According to r2SCAN meta-GGA, B$_{2}$O$_{3}$ (boron oxide) [#5] has an ε$_{elec}$ from r2SCAN of 1.48.
As measured, LaBr3 (P63/m) has a volume of 30.98 Å³/atom (diffraction). According to r2SCAN meta-GGA, hexagonal lanthanum bromide [#176] has an average volume per atom of 31.8 Å³ per atom.
According to DFT (PBE), Y$_{2}$Ni$_{8}$B$_{2}$H$_{3}$ [#183] has an enthalpy of formation of -0.42 eV atom⁻¹.
According to r2SCAN meta-GGA, NaCoH$_{4}$ [#63] has a magnetic moment per atom of 0.00 Bohr magnetons per atom.
At the DFT (PBE) level, Hf$_{3}$Co$_{2}$Si$_{3}$ [#63] shows a ρ$_{calc}$ of 10.06 g/cm^3, an energy above the lowest-energy combination of other phases of 7 meV/atom, an E$_{coh}$ of 6.21 eV atom⁻¹ and a density of states at the Fermi energy of 0.86 per eV per atom.
According to a learned potential, at 300 K with vibrations, on a structure that the potential relaxed and DFT didn't, DyB3O6 [P1, no. 1] has a volume at 300 K from a machine-learned potential including vibrational effects of 11.30 Å³ per atom.
At the r2SCAN meta-GGA level, Fe$_{3}$ScO$_{6}$ [#33] shows an average volume per atom of 11.1 Å³ per atom.
According to DFT (PBE), Cs2Sn2O3 [R-3m] has a calculated minimum direct energy gap of 1.15 eV.
At the DFT (PBE) level, Ba$_{3}$BeO$_{3}$Te [#167] shows an enthalpy of formation of -2.36 eV atom⁻¹.
At the PBEsol+DMFT at 600 K level, BaCoWO$_{6}$ [#149] (double counting: following, kelvin: 600) shows a magnetic-ion share of the DOS at whichever edge of that gap has the smaller share of 74 %.
In the lab, Li2SrTa2O7 (Cmcm) shows an optical gap of 3.9 eV (roughly, at an unstated temperature, by diffuse reflectance, on a powder). According to HSE06 hybrid DFT, layered perovskite Li$_{2}$SrTa$_{2}$O$_{7}$ [#139] has a calculated minimum direct energy gap of 4.15 eV.
According to r²SCAN+rVV10, BaPtH6 [R-3m] has a ρ$_{calc}$ of 6.04 g/cm^3, an energy above the lowest-energy combination of other phases of -64 meV/atom and an E$_{coh}$ of 3.35 eV atom⁻¹.